Calculated properties

## half-Heusler TiPtSn [F-43m]
r2SCAN results
cell volume per atom: 19.8 A^3/atom
measured: volume 19.48 Å³/atom (diffraction)

## Gd5Ru2 [C2/c]
r2SCAN results
cell volume per atom: 26.6 A^3/atom